In the lab, RuS2 (Pa-3) at ambient pressure shows a volume of 14.72 Å³/atom (diffraction). laurite (RuS2) (external pressure of 6 GPa) was studied in PET-OMAD-S+D3(BJ) (machine-learned potential), where its volume per atom equals 14 Å³/atom.
Within PBEsol, ordered AlAs0.25Sb0.75 (space group Cm) ((010) in-plane biaxial strain of -1.5%) is found to have a lattice parameter a of 13.96 angstrom, a lattice parameter b of 4.325 angstrom, a c-axis length of 7.291 angstrom, a ρ of 4.201 g/cm³, an average nearest-neighbour interatomic distance of 2.549 angstrom and a minimum first-shell distance around Al of 2.451 angstrom.
Within SevenNet-l3i5 (machine-learned potential), the Co-Pt-Pd compound Co2PtPd (space group P4mm) is found to have a volume per atom of 14 Å³/atom.
Within PBE, a sheet of GeSe2 (in-plane strain: +0.8%, biaxial) is found to have an E_vac − E_CBM of 5.9 eV.
Within r2SCAN, ordered Hg0.5Zn0.5Se (space group R-3m) is found to have a computed bandgap of 0.0 eV.
Within rev-vdW-DF2, CdCl2-type NiCl2 (space group R-3m) (remark: without LO-TO splitting) is found to have a maximum zone-center phonon frequency (no LO-TO splitting) of 261 1/cm.
A sheet of copper fluoride CuF2 (in the AgF2 lattice) was studied in PBEsol, where its spin polarization P close to the Fermi level equals -16.28 % and its maximum local spin moment equals 0.636 Bohr magnetons.
Within PBE0, ordered Cd0.5Zn0.5O (space group P3m1) ([0001], [1-100] shear strain component = +1.5%) (remark: doubtful: it includes the strain energy of another functional's geometry) is found to have a total energy per atom referenced to zero strain of 0.251 meV/atom.
Within rev-vdW-DF2, SnMoSSe3 (space group P3m1) is found to have a volume per atom of 22 Å³/atom.
Within SevenNet-0 (machine-learned potential), the Zr-Cu-Zn compound Zr6CuZn (space group Pm-3) is found to have a shear modulus (VRH average) of 17.02 GPa, a Young's modulus (Voigt–Reuss–Hill average) of 48.12 GPa, a C11 of 128.4 GPa, a C12 of 75.48 GPa and a C44 of 12.57 GPa.
the Fe-Co-Pt compound Fe3Co10Pt (space group P3m1) was studied in PBEsol, where its net spin moment equals 1.7 Bohr magnetons per atom.
ordered In0.5Ga1.5O3 (space group R-3) (R-3-ordered, unlike-pair fraction 12%) was studied in PBE (remark: doubtful: it includes the strain energy of another functional's geometry), where its ΔE relative to the R3 configuration equals 2.698 meV/atom.